DFT results

When CoCu in No. 194 is calculated with MACE-MPA-0 (machine-learned potential), the volume is 11.4 A^3/atom.

When NiTa2O6 in P42/mnm (spins ferromagnetic) is calculated with r2SCAN0, the net magnetic moment μ is 0.22 μB/atom.

When spinel MnTi2O4 (+1.5% strain along the [110] axis, no transverse cell relaxation) is calculated with TPSS, the DOS within ~0.4 eV of E_F is 0.506 states/eV per atom, the degree of spin polarisation around E_F is -51.77 % and the largest local spin magnetic moment μ_spin is 4.193 Bohr magnetons.

We ran DFT-PBEsol on Ti2GeO3 in No. 187 and found that its DOS within ~0.2 eV of E_F is 0.655 states/eV per atom.

When In3Ga4Sb2As5 in No. 160 is calculated with SCAN (remark: doubtful: it includes the strain energy of another functional's geometry), the ΔH_f is -0.24 eV atom⁻¹.

We ran DFT (r2SCAN) on Mg3Cd2Zn3Se8 in No. 35 and found that its harmonic average of the effective mass of holes over crystal directions is 0.401 m_e.

We ran PET-OMat-S (machine-learned potential) on SnSi4C5 in R3m (remark: without LO-TO splitting) and found that its highest-frequency Γ mode without LO–TO splitting is 903 cm-1.

We ran rigid-ion Morse (force field) on rhombohedral BaTiO3 (+1.6% biaxial strain parallel to (10-10)) (remark: doubtful) and found that its wavenumber of the lowest-lying optical phonon at the Brillouin zone centre (negative if imaginary) is 179.9 cm-1.

When CSi3 in P3m1 (+1.2% uniaxial strain along [0001]) is calculated with PET-OMAD-S (machine-learned potential), the E_strained − E_unstrained is 1.761 meV/atom and the uniaxial stress (tension positive) is 3.156 GPa.

When Cd2HgTe3 in No. 21 (+1% biaxial strain parallel to (001)) is calculated with PET-OMAD-S (machine-learned potential), the E_strained − E_unstrained is 0.675 meV/atom and the average in-plane normal stress (+ tensile, − compressive) is 0.324 GPa.

When RuRhNi in No. 156 is calculated with DFT-PBE, the directionally averaged resistivity–mean free path product is 4.761 10⁻¹⁶ Ω m², the resistivity–mean free path product in the basal plane is 4.377 10⁻¹⁶ Ω m² and the c-axis resistivity–mean free path product is 5.773 10⁻¹⁶ Ω m².

We ran PBE+U on Eu2Cu9Mn3As7 in No. 6 and found that its largest local spin magnetic moment μ_spin is 6.710 Bohr magnetons.

When NaNbN2 in No. 166 is calculated with DFT (LDA), the computed min. direct gap is 1.282 eV.

When 2H-WSSe in No. 186 is calculated with DFT (LDA), the volume is 18.3 A^3/atom.

When CsCl-type ScRu (at a pressure of 2 GPa) is calculated with DFT-PBEsol, the volume is 15.7 A^3/atom. In experiments on ScRu (Pm-3m) at ambient pressure, the volume is 16.43 Å³/atom (diffraction).

When RbBr in No. 221 is calculated with DFT (LDA), the computed electronic band gap is 4.11 eV. Measurements on RbBr (rocksalt, Fm-3m) find a band gap of 7.4 eV.

We ran DFT-PBEsol on alpha-Si3N4 in P31c and found that its C33 is 440.9 GPa and its C44 is 122.7 GPa.

We ran DFT-PBEsol on Ag3Sb in P-6m2 and found that its volume is 19.2 A^3/atom. In experiments on Ag3Sb (Pmm2), the volume is 18.69 Å³/atom (diffraction).

We ran PET-MAD-S 1.6 (machine-learned potential) on Sr2ZrTiO6 in No. 87 (+1.5% biaxial strain parallel to (100)) and found that its volume is 13.1 A^3/atom.

When CaSc2NbO6 in No. 155 (at a pressure of 3 GPa) is calculated with DFT-PBE, the volume is 12.4 A^3/atom.

When K2BiSbF12 in No. 65 (under uniaxial strain of +3% in the [100] direction) is calculated with PBE+D3(BJ), the computed electronic band gap is 3.39 eV.

When Ir is calculated with DFT-PBE, the bulk modulus is 351 GPa. Measurements on it find a bulk modulus of 358 GPa (fcc).

When NbRhCo2 in P4/mmm is calculated with PET-OMat-S (machine-learned potential), the isotropic shear modulus μ (Hill approximation) is 125.0 GPa, the E_VRH is 315.7 GPa, the C11 is 339.8 GPa, the C12 is 180.6 GPa, the C13 is 159.3 GPa and the C33 is 323.7 GPa.

When Cs2SnCdI6 in No. 83 (-0.75% biaxial strain parallel to (100)) is calculated with DFT-PBE, the lattice parameter c is 6.305 Å, the calculated density is 4.556 g cm⁻³, the mean NN distance is 3.234 Å, the shortest bond length from Sn to its first coordination sphere is 3.153 Å, the largest Sn–ligand distance in the first coordination shell is 3.165 Å and the out-of-plane strain ε_⊥ for the (100) orientation is 0.844 %.